Computed values

Calculations on a Ni_Pd center (next to 1 In, 6 Pd and 7 Ti) in Ti2Pd3In (P-3m1, #164) (site fraction 1/18) with r2SCAN+rVV10 yield a density of states within about 0.4 eV of the Fermi energy of 0.826 states/eV per atom.
Calculations on a Nb_Mo center in VMo2CrN4 (P-6m2, #187) (site fraction 1/8) with MGGAC yield a density of states within about 0.4 eV of the Fermi energy of 0.475 states/eV per atom.
With HSE06, we obtain for a Sr_i⁰ center in Sr8ZnBi5 (I-4, #82) (supercell of 28 atoms) (remark: doubtful: a label or description may not fit the structure that was computed) a density of states within about 0.4 eV of the Fermi energy of 0.311 states/eV per atom.
With r2SCAN+SOC, we obtain for a P_O center (site 2 of 2) in Ba2Ir3O9 (I23, #197) (site fraction 1/18) a density of states within about 0.4 eV of the Fermi energy of 0.413 states/eV per atom.
Calculations on Ni substituting for Co in LaCoPdSb2 (Cmme) (1 in 6) with PBEsol yield a density of states within about 0.4 eV of the Fermi energy of 0.502 states/eV per atom.
With SOGGA, we obtain for ordered TiCoCuGa0.5Al0.5 (P-4m2, #115) a density of states within about 0.4 eV of the Fermi energy of 0.756 states/eV per atom.
Calculations on a Mn_Co center (site 1 of 2) in Ru7Co3 (P-6m2, #187) (16.7% Mn doping) with GAM yield a density of states within about 0.4 eV of the Fermi energy of 1.010 states/eV per atom, a spin polarisation near the Fermi level of -10.32 % and a largest local magnetic moment (spin contribution) of 2.998 Bohr magnetons.
Calculations on Ta3ReS6Se2 (Cm, #8) with HISS yield a density of states within about 0.4 eV of the Fermi energy of 0.273 states/eV per atom.
With HSE06, we obtain for a neutral Pt vacancy (site 1 of 4) in Pt4Cu2Al9 (P3m1) (45-atom cell) a density of states within about 0.4 eV of the Fermi energy of 0.166 states/eV per atom.
With r2SCAN, we obtain for NbW3Mo2 (Imma, #74) a density of states within about 0.4 eV of the Fermi energy of 0.430 states/eV per atom.
With PBEsol, we obtain for Sc10Ga3As3 (P-62m, #189) a density of states within about 0.4 eV of the Fermi energy of 0.757 states/eV per atom.
With TM, we obtain for Rh2Ni2AsP (P4mm) a density of states within about 0.4 eV of the Fermi energy of 0.221 states/eV per atom.
Calculations on a Ga_Au center (site 1 of 3) in Mg4YAu5 (P4/mmm, #123) (site fraction 1/20) with AM05 yield a density of states within about 0.4 eV of the Fermi energy of 0.389 states/eV per atom.
With PBEsol, we obtain for Mn substituting for Mg (next to 3 Al, 3 Ir, 4 Mg and 1 Pt) in Mg4IrPtAl2 (P-6m2) (1 in 16) a density of states within about 0.4 eV of the Fermi energy of 0.438 states/eV per atom, a spin polarisation near the Fermi level of -0.04 %, a net spin magnetisation per cell of 3.244 Bohr magnetons and a largest local magnetic moment (spin contribution) of 3.469 Bohr magnetons.
With GFN1-xTB (tight binding), we obtain for a neutral Ti interstitial in TiPt4S4Se6 (P3m1) (45-atom cell) (remark: doubtful: it relaxed to a cell whose proportions differ from the given one's by over 8%) a density of states within about 0.4 eV of the Fermi energy of 0.832 states/eV per atom.
With HSE06+D3(BJ), we obtain for TaWV2S8 (P-6m2) a density of states within about 0.4 eV of the Fermi energy of 0.179 states/eV per atom, a spin polarisation near the Fermi level of 17.28 % and a largest local magnetic moment (spin contribution) of 1.172 Bohr magnetons.
Calculations on omega-phase titanium with HSE03 yield a density of states within about 0.4 eV of the Fermi energy of 0.754 states/eV per atom.
Calculations on a V_Sn⁰ center (next to 3 Ge and 1 Sn) in Sn3Ge7Si2 (C2, #5) (supercell of 36 atoms) with r2SCAN yield a density of states within about 0.4 eV of the Fermi energy of 0.165 states/eV per atom.
Calculations on a Ni_In⁰ center in NiAu2In (P4/mmm, #123) (supercell of 32 atoms) with HSE06 yield a density of states within about 0.4 eV of the Fermi energy of 0.347 states/eV per atom.
Calculations on SrMg2Ag9 (R-3m, #166) with r2SCAN yield a density of states within about 0.4 eV of the Fermi energy of 0.315 states/eV per atom.
Calculations on MgIn7 (Fm-3m) with AM05 (remark: doubtful) yield a density of states within about 0.4 eV of the Fermi energy of 0.516 states/eV per atom.
Calculations on ZrZnInAl (Pmmm, #47) with LDA yield a density of states within about 0.4 eV of the Fermi energy of 0.289 states/eV per atom.
Calculations on Pd substituting for Rh in MgRh2Pt (P4/mmm) (1 in 16) with HSE06 yield a density of states within about 0.4 eV of the Fermi energy of 0.481 states/eV per atom.
With HISS, we obtain for Y3SeS2 (P-3m1) a density of states within about 0.4 eV of the Fermi energy of 0.416 states/eV per atom.
Calculations on Zn substituting for Co in CoPtNi2Al2 (P4mm) (1 in 4) with r2SCAN+rVV10 yield a density of states within about 0.4 eV of the Fermi energy of 0.620 states/eV per atom, a spin polarisation near the Fermi level of -15.99 %, a net spin magnetisation per cell of 4.271 Bohr magnetons and a largest local magnetic moment (spin contribution) of 1.608 Bohr magnetons.
With HSE06, we obtain for FeCo7Ni2 (P3m1, #156) a density of states within about 0.4 eV of the Fermi energy of 0.379 states/eV per atom, a spin polarisation near the Fermi level of -42.06 % and a largest local magnetic moment (spin contribution) of 3.138 Bohr magnetons.
With r2SCAN+SOC, we obtain for B substituting for N (next to 3 Hf and 3 Zr) in HfZrNbN2 (R3m) (25% B) a density of states within about 0.4 eV of the Fermi energy of 0.434 states/eV per atom.
Calculations on an In_Cu⁰ center in copper indium telluride (CuInTe2) (R3m, #160) (supercell of 28 atoms) with rev-vdW-DF2 yield a density of states within about 0.4 eV of the Fermi energy of 0.245 states/eV per atom.
Calculations on Ti2Pt9Ge (P4/mmm, #123) with PBEsol (remark: doubtful: the average over energy may be far from the value at the Fermi level itself, and can even change the other way) yield a density of states within about 0.4 eV of the Fermi energy of 0.576 states/eV per atom.
Calculations on a V_Au⁰ center in CaAuZn3 (C2/c, #15) (supercell of 30 atoms) with PBEsol yield a density of states within about 0.4 eV of the Fermi energy of 0.448 states/eV per atom.
Calculations on MnCo2Ge (I4/mmm) with HSE06 yield a density of states within about 0.4 eV of the Fermi energy of 0.474 states/eV per atom, a spin polarisation near the Fermi level of -30.57 % and a largest local magnetic moment (spin contribution) of 3.653 Bohr magnetons. In the lab, MnCo2Ge (Fm-3m) shows an ordered moment of 3.25 μB (for Mn, XMCD).
With v2-sregTM, we obtain for a V_Mo⁰ center (site 1 of 3) in TiMo6CrN8 (P-1, #2) (supercell of 32 atoms) a density of states within about 0.4 eV of the Fermi energy of 0.394 states/eV per atom, a spin polarisation near the Fermi level of -11.96 %, a net spin magnetisation per cell of 3.956 Bohr magnetons and a largest local magnetic moment (spin contribution) of 2.245 Bohr magnetons.